Computed values

Within SCAN, NbN (P-62m) (remark: doubtful) is found to have an electronic DOS in a window of about ±0.4 eV centered on the Fermi energy of 0.135 states/eV per atom. SrCaZrRuO6 (I-4) was studied in DFT (r2SCAN) (remark: doubtful: it includes the strain energy of another functional's geometry), where its energy relative to the composition-weighted average of Sr2ZrRuO6 and Ca2ZrRuO6 in their I4/m forms equals 5.116 meV/atom. Within DFT (PBEsol), the (110) surface of ZnO (F-43m) (8.1 Å film) is found to have an electron affinity χ of 4.79 eV. Measurements on ZnO (P63mc) find an electron affinity of 4.2 eV (approximate value). Cu2InAlO4 (P-3m1) was studied in DFT (PBEsol), where its theoretical widest DOS gap near the Fermi level EF equals 0.709 eV and its theoretical gap between the highest occupied and lowest unoccupied levels equals 0.709 eV. An As dopant on a Se site (As_Se) (site 1 of 2) in Pt2SSe2Te (Pm) (on 1 of 8 sublattice sites) was studied in PBE+D3(BJ), where its electronic DOS in a window of about ±0.4 eV centered on the Fermi energy equals 0.285 states/eV per atom. a (100)-oriented LiGaO2 surface (Pna21) (13.5 Å thick film) was studied in LAK, where its electron affinity χ equals 3.44 eV. SrInCdSb2 (P3m1) was studied in LDA (VWN), where its electronic DOS in a window of about ±0.4 eV centered on the Fermi energy equals 0.281 states/eV per atom. Within r²SCAN+D3(BJ), CaAs2O6 (P-31m) is found to have an enthalpy of formation of -2.02 eV atom⁻¹. Within DFT (r2SCAN), a (010)-oriented film of Fe3Co (~8 Å slab cut parallel to the {110} planes of the cubic parent structure) is found to have an electronic DOS in a window of about ±0.2 eV centered on the Fermi energy of 0.669 states/eV per atom, a spin polarization near the Fermi level of -59.56 % and a largest local spin magnetic moment μ_spin of 3.013 μ_B. Within DFT (r2SCAN), Li8Ag4Bi3Sb (P-43m) is found to have a ρ of 6.679 g/cm³, an average nearest-neighbor distance of 2.892 angstrom, an a of 6.748 angstrom, a mean Bi–neighbor distance (8 nearest neighbors) of 2.939 angstrom and a mean Sb–neighbor distance (8 nearest neighbors) of 2.871 angstrom. Ga2TeSe (Cm) was studied in HSE06@PBE, where its theoretical smallest direct gap equals 1.202 eV. In experiments on GaTe0.5Se0.5 (alloy, monoclinic, C2/m), the band gap is 1.8 eV (nanostructure, photoluminescence). Within DFT (PBEsol), a Si dopant on an Al site (Si_Al) in Li3Al2 (R-3m) (on 1 of 14 sublattice sites) is found to have an electronic DOS in a window of about ±0.4 eV centered on the Fermi energy of 0.177 states/eV per atom. An In dopant on a Bi site (In_Bi) in Ni2AsBi (P-6m2) (on 1 of 8 sublattice sites) was studied in DFT (PBE), where its electronic DOS in a window of about ±0.4 eV centered on the Fermi energy equals 0.584 states/eV per atom. Within PET-OMat-S (machine-learned potential), TiVSiGe (Cm) is found to have a shear modulus (VRH average) of 59.09 GPa, an E_Hill of 155.0 GPa, a highest Gamma-point phonon wavenumber of the calculated cell of 402.7 1/cm, an energy relative to the composition-weighted average of TiVGe2 and TiVSi2 in their Pmm2 forms of 11.32 meV/atom, an isotropic Poisson ratio (VRH) of 0.311 and a polycrystalline longitudinal elastic wave velocity vl of 6.204 km s⁻¹. Within SevenNet-l3i5 (machine-learned potential), In2CO (P3m1) (remark: without LO-TO splitting) is found to have a highest-frequency Γ mode without LO–TO splitting of 593 1/cm. Within HSE06@PBE, a (110)-oriented 3C-SiC surface (F-43m) (9.2 Å thick hydrogen-passivated film) is found to have an electron affinity χ of 2.70 eV.